K2Mo2O7 (P-1): theory against experiment

Volume. Calculations give 15.83 Å³/atom with PBEsol, 16.5 Å³/atom with revPBE+D3, 15.7 Å³/atom with r2SCAN+D4, 16.53 Å³/atom with HSE06, 15.99 Å³/atom with r2SCAN+U, 17.07 Å³/atom with PBE, 15.79 Å³/atom with r2SCAN0, 15.99 Å³/atom with r2SCAN, 17.78 Å³/atom with BLYP, 16.5 Å³/atom with PBE0, 17.08 Å³/atom with PBE+U, 14.6 Å³/atom with LDA, 16.18 Å³/atom with PBE+D3 and 15.49 Å³/atom with HSE06+D3. Experiment gives 15.79 Å³/atom (diffraction).

Static dielectric constant. Calculations give 10.8 with PBE+D3, 10.4 with r2SCAN, 10.4 with r2SCAN+D4, 11.8 with B3LYP, 11.9 with PBEsol, 12.2 with PBE, 10.3 with r2SCANh, 11.2 with PBE0, 12.1 with PBE+U, 10 with r2SCAN0, 10.9 with HSEsol, 10.5 with r2SCAN+D3, 11.2 with HSE06 and 11.5 with LDA. In the lab it is 7.5 (ceramic, microwave, conventionally sintered) and 9.8 (ceramic, 298 K, microwave frequency, 94.1% dense, cold sintered at 120 C).